First-principles data

With TM, we obtain for a (010)-oriented surface of intermetallic Nb₅V in C2/m (6.8 Å slab) a work function of 4.72 eV.

Calculations on a (100)-oriented surface of LuVO₃ perovskite (5.5 Å slab) with r2SCAN meta-GGA yield a surface energy per unit area of 1.61 J m-2.

With DFT (PBEsol), we obtain for LaBS₃ in P2₁/m a formation enthalpy of -1.31 eV/atom.

With PET-MAD-S 1.6 (machine-learned potential), we obtain for intermetallic InGaBi₂ in I4̄2d (remark: without LO-TO splitting) a highest Γ-point phonon frequency of 176 cm^-1.

Calculations on YNiGe2 in Cmcm with DFT (PBEsol) yield a formation enthalpy of -0.78 eV/atom.

Calculations on the (110) surface of AuAg4Sn in Amm2 (7.7 Å film) with r2SCAN meta-GGA (remark: doubtful: the cells may differ in a second way, such as a distortion that only some of them made, so their differences needn't come from the stated change) yield a surface energy per unit area of 0.66 J m-2.

With r²SCAN+SOC, we obtain for a (112̄0)-oriented surface of vanadium gallium carbide (V₂GaC) in P6₃/mmc (4.4 Å slab) a work function of 4.20 eV.

Calculations on Pd substituting for Ni (next to 2 Au and 10 Ni) in Ni8Au in I4/mmm (12.5% Pd) with DFT (PBEsol) yield a density of electronic states g(E) within roughly 0.4 eV on either side of the Fermi level of 1.479 states/eV per atom, a spin polarization ratio near the Fermi energy of -64.68 %, a M_tot per cell of 4.664 μB and a largest local spin magnetic moment μ_spin of 0.674 μB.

Calculations on OI-HfO₂ with DFT (PBEsol) yield a volume of 10.9 Å³ per atom. In the lab, it shows a volume of 11.04 Å³/atom (diffraction).

With DFT (PBEsol), we obtain for a (101)-oriented surface of CaRhAsF in P4/nmm (10.8 Å slab) a work function of 4.04 eV.

With DFT (PBEsol), we obtain for intermetallic InBi in Pmmn a density of electronic states g(E) within roughly 0.2 eV on either side of the Fermi level of 0.486 states/eV per atom and an average electron speed at the Fermi level of 9.798 10⁵ m/s.

With HSE06 hybrid DFT, we obtain for a (101)-oriented surface of intermetallic MgSc₃Fe₂ in P4/mmm (11.9 Å slab) a calculated VBM–CBM gap of 0.00 eV.

With HSE06 hybrid DFT, we obtain for a (110)-oriented surface of intermetallic TaNbMoCr in F4̄3m (6.6 Å slab) a density of electronic states g(E) within roughly 0.2 eV on either side of the Fermi level of 0.626 states/eV per atom, a spin polarization ratio near the Fermi energy of -11.46 % and a largest local spin magnetic moment μ_spin of 3.771 μB.

With r2SCAN meta-GGA, we obtain for Cs4Pd2Te3Se in Pm a Debye temperature derived from elastic moduli of 116.3 K.

With PET-OMAD-S (machine-learned potential), we obtain for P_In⁰ (site 4 of 6) in In₃PSb₂ in P3m1 (supercell size: 36 atoms, reference: pure elements) an energy of formation of 1.85 eV.

Calculations on Mg_Ga (site 7 of 7) in Ga₇P₄As₃ in Cm (substituted fraction x = 1/14) with HSE06 hybrid DFT yield an energy of substitution of 0.93 eV.